DFT results

Calculations on Sc2AsSbO8 (Cmmm) with DD-r2SCANH yield a calculated band gap of 3.8 eV.
Calculations on ordered CuGa0.5Al0.5Se2 (Ama2) with DFT-r2SCAN yield a crystallographic density Dx of 5.134 g/cm³, a mean nearest-neighbour (NN) spacing of 2.384 Å, an a-axis lattice constant of 7.933 Å, a lattice constant b of 7.911 Å and a unit-cell edge length c of 11.12 Å.
Calculations on Cu2CdSnS2Se2 (Pc) with DFT-HSE06 yield a calculated band gap of 1.0 eV.
Calculations on Rb2Sc2Bi2S (I4/mmm) (on the lattice of Cs2Sc2Bi2S) with DFT-r2SCAN yield a density of states N(E) averaged over approximately EF ± 0.2 eV of 0.199 states/eV per atom.
With DFT (LDA), we obtain for TiCo5 (F-43m) a cell volume per atom of 11 Å^3/atom.
With DFT-PBEsol, we obtain for Sr4Au2O (P21/m) a density of states N(E) averaged over approximately EF ± 0.4 eV of 0.467 states/eV per atom.
With N12, we obtain for Au9AlSn2 (P4/mmm) a density of states N(E) averaged over approximately EF ± 0.4 eV of 0.333 states/eV per atom.
With DSH, we obtain for ordered GaSe0.5S0.5 (Cm) (remark: doubtful: the step to a band edge, which was taken from another method's bands, may not hold here) a calculated band gap of 2.2 eV.
With PBEsol+SOC, we obtain for UCuP2 (I4/mmm) (+4.5% biaxial strain in the (001) plane) (remark: doubtful) a net spin moment of 0.2 Bohr magnetons per atom. In the lab, UCuP2 (I4/mmm) shows a net moment of 0.245 μB/atom (by magnetic measurements, on a single crystal).
Calculations on Fe3Co4Si (I4/mmm) with MACE-MPA-0 (machine-learned potential) yield an E_form of -0.2 eV/atom.
With PET-MAD-S 1.6 (machine-learned potential), we obtain for RbAgF6 (R-3m) a cell volume per atom of 16 Å^3/atom.
Calculations on ordered Sn0.5Ge0.5O2 (I41/amd) with DFT-r2SCAN yield a C13 of 139.3 GPa, a C33 of 424.6 GPa, a C44 of 77.19 GPa, a Hill-averaged Poisson ratio of 0.323, a polycrystalline longitudinal elastic wave velocity vl of 7.143 km/s and a transverse wave speed cT in a polycrystalline solid of 3.650 km/s.